Task: estimate the PET-OMat-S (machine-learned potential) result for rhombohedral FeLiC2O6 (space group R32, #155) (+1.5% uniaxial strain along [0001]).
Answer: mean atomic volume 10.2 Å³/atom

Task: estimate the GGA-PBEsol result for monoclinic SnAg3P7 (space group P2_1/m, #11).
Answer: mean atomic volume 19.5 Å³/atom
In experiments on it, the volume is 19.82 Å³/atom (diffraction).

Q: What does PET-MAD-S 1.6 (machine-learned potential) give for hexagonal Mo3ZrN4 (space group P-6m2, #187) (P3m1 order with 6% unlike pairs)?
A: The mean atomic volume is 10.6 Å³/atom.

Q: What does DFT-LDA give for monoclinic Ti3ZrSi3Ge (space group Pm, #6) (+2.4% biaxial strain in the (001) plane)?
A: The density of states within about 0.2 eV of the Fermi energy is 0.397 states/eV per atom.

Q: What does PBE+U give for tetragonal Ni3LuSr2O8 (space group P4/mmm, #123)?
A: The E_form is -2.14 eV/atom.

Q: What does WC give for a sheet of Hg2PBr (remark: without LO-TO splitting)?
A: The highest-frequency Γ mode without LO–TO splitting is 295 cm⁻¹.

Task: estimate the GGA-PBEsol result for tetragonal YAgCs2Cl6 (space group P4/mmm, #123).
Answer: direction-averaged hole mass m_h (harmonic mean) 0.544 m₀, Voigt–Reuss–Hill shear modulus 10.48 GPa, Hill-averaged Young's modulus 27.12 GPa, C11 65.69 GPa and C12 15.86 GPa

Q: What does PET-OMAD-S (machine-learned potential) give for trigonal TaZr5C4 (space group P3m1, #156) (at 4.5 GPa)?
A: The mean atomic volume is 14.7 Å³/atom.

Task: estimate the PET-OMat-S (machine-learned potential) result for monoclinic PdPtGeSi (space group Pm, #6) (+1.6% uniaxial strain along [100]).
Answer: ΔE vs. the undeformed cell 1.272 meV per atom and uniaxial normal stress (compression negative) 1.548 GPa

Q: What does rev-vdW-DF2 give for tetragonal SbScO3 (space group P4mm, #99)?
A: The mean atomic volume is 14.0 Å³/atom.

Task: estimate the GGA-PBE result for W4NS (space group I-4m2) (on the lattice of W4CS).
Answer: calculated band gap 0.00 eV

Q: What does GGA-PBEsol give for monoclinic Nb2TiHfSi4 (space group Pm, #6)?
A: The mean atomic volume is 15.3 Å³/atom.